Calculated properties

Task: estimate the r²SCAN result for SrMgZnGe2 (space group I-4m2).
Answer: D(E) averaged from about 0.4 eV below to about 0.4 eV above E$_{F}$ 0.269 states/eV per atom

Q: What does HSEsol give for Ir1 O5 W1 (space group Amm2)?
A: The D(E) averaged from about 0.4 eV below to about 0.4 eV above E$_{F}$ is 0.184 states/eV per atom.

Q: What does r2SCAN+rVV10 give for Al4 La2 Ni1 Pt3 (space group P-4m2)?
A: The D(E) averaged from about 0.4 eV below to about 0.4 eV above E$_{F}$ is 0.693 states/eV per atom.

Q: What does HSE give for a neutral Si-site vacancy (VSi) in orthorhombic TiNiSi (supercell of 24 atoms)?
A: The D(E) averaged from about 0.4 eV below to about 0.4 eV above E$_{F}$ is 0.380 states/eV per atom.

Q: What does HSE12 give for a Nb-for-Ti substitution (NbTi) (site 2 of 3) in Cu3 Ti5 (space group P4/mmm) (1 out of 20) (remark: doubtful: the cell isn't fully relaxed)?
A: The D(E) averaged from about 0.4 eV below to about 0.4 eV above E$_{F}$ is 0.470 states/eV per atom.

Task: estimate the WC result for L10 CoPt (space group P4/mmm).
Answer: D(E) averaged from about 0.4 eV below to about 0.4 eV above E$_{F}$ 1.185 states/eV per atom, spin polarization near the Fermi level -56.70 % and max. atomic spin moment m$_{s}$ 1.922 μ_B
In the lab, it shows an ordered moment of 1.7 μB (for Co, on a powder).

Task: estimate the r2SCAN+SOC result for a Ga-for-In substitution (GaIn) in Ba4 In2 Zn1 (space group I4/mmm) (1 out of 8).
Answer: D(E) averaged from about 0.4 eV below to about 0.4 eV above E$_{F}$ 0.881 states/eV per atom

Task: estimate the GGA-PBEsol result for a neutral H interstitial in Ba2CuZnO4 (space group P4/mmm) (32-atom cell).
Answer: D(E) averaged from about 0.4 eV below to about 0.4 eV above E$_{F}$ 0.242 states/eV per atom

Task: estimate the r2SCAN+rVV10 result for an Au-for-Ag substitution (AuAg) (site 2 of 5) in Ag5 Cu1 Sn2 (space group Fmm2) (1 out of 20).
Answer: D(E) averaged from about 0.4 eV below to about 0.4 eV above E$_{F}$ 0.263 states/eV per atom

Q: What does LDA give for Al5 Cr1 V3 (space group Imm2)?
A: The D(E) averaged from about 0.4 eV below to about 0.4 eV above E$_{F}$ is 0.887 states/eV per atom, the spin polarization near the Fermi level is 1.86 % and the max. atomic spin moment m$_{s}$ is 0.192 μ_B.

Task: estimate the GGA-PBEsol result for a neutral C interstitial in HfZrCS (space group P-3m1) (32-atom cell).
Answer: D(E) averaged from about 0.4 eV below to about 0.4 eV above E$_{F}$ 0.248 states/eV per atom

Task: estimate the GGA-PBEsol result for an O-for-C substitution (OC) in Zr$_{3}$AlC$_{2}$ MAX phase (space group P6$_{3}$/mmc) (1 out of 12).
Answer: D(E) averaged from about 0.4 eV below to about 0.4 eV above E$_{F}$ 0.312 states/eV per atom

Q: What does r2SCAN+rVV10 give for Sn substituting for Al (next to 3 Ag, 6 Al and 3 Cu) in Ag2CuAl4 (space group R3m) (1 in 16)?
A: The D(E) averaged from about 0.4 eV below to about 0.4 eV above E$_{F}$ is 0.315 states/eV per atom.

Task: estimate the HSE result for a Ta-for-Ti substitution (TaTi) in Cr1 Ti2 Zn1 (space group P4/mmm) (1 out of 16).
Answer: D(E) averaged from about 0.4 eV below to about 0.4 eV above E$_{F}$ 0.613 states/eV per atom

Task: estimate the BLYP result for neutral Li in an interstitial position (Li$_\text{i}$) in Co1 H6 K2 Mg1 (space group P-3) (supercell of 30 atoms).
Answer: D(E) averaged from about 0.4 eV below to about 0.4 eV above E$_{F}$ 0.257 states/eV per atom

Task: estimate the GGA-PBEsol result for a Mo-for-Hf substitution (MoHf) in Cr1 Hf2 N6 Zr3 (space group P-3m1) (1 out of 6).
Answer: D(E) averaged from about 0.4 eV below to about 0.4 eV above E$_{F}$ 0.307 states/eV per atom, spin polarization near the Fermi level -12.24 % and max. atomic spin moment m$_{s}$ 1.805 μ_B